Calculated properties

Task: estimate the HSE06 hybrid DFT result for BaZn2O3 in #71.
Answer: calculated band gap 3.18 eV

Q: What does G0W0 with spin-orbit coupling give for orthorhombic strontium plumbate?
A: The calculated band gap is 1.56 eV.
Experiment gives it a band gap of 1.76 eV (optical).

Q: What does r2SCANh give for Hg16Cd16O31Se in #8?
A: The calculated band gap is 1.64 eV.

Task: estimate the HSE06 hybrid DFT result for tetragonal magnesium fluoride.
Answer: calculated band gap 9.54 eV
Experimentally, it has a band gap of 12.0 eV.

Task: estimate the HSE06 hybrid DFT result for CuTaO3 in #12.
Answer: calculated band gap 2.98 eV
As measured, CuTaO3 (R-3c) has a band gap of 2.23 eV (powder, diffuse reflectance).

Task: estimate the HSE06 hybrid DFT result for TiTaN3 in #14.
Answer: calculated band gap 0.00 eV

Task: estimate the HSE06 hybrid DFT result for cubic yttrium(III) oxide in #206.
Answer: calculated band gap 5.69 eV
Measurements on it find a band gap of 5.6 eV (cubic).

Task: estimate the HSE06 hybrid DFT result for BaSrMgTeO6 in #216.
Answer: calculated band gap 4.24 eV

Task: estimate the r2SCAN+rVV10 result for MgZr2 in R-3m.
Answer: calculated band gap 0.00 eV

Q: What does HSE06 hybrid DFT give for Sr7ZnTi12O32 in #8?
A: The calculated band gap is 3.97 eV.

Task: estimate the HSE06 hybrid DFT result for Ho2MgO4 in #227 (remark: 4f levels left out).
Answer: calculated band gap 5.44 eV

Q: What does G0W0 with spin-orbit coupling give for α-niobium dioxide in #88?
A: The calculated band gap is 1.26 eV.
Experimentally, NbO2 (I41/a) has a band gap of 0.88 eV.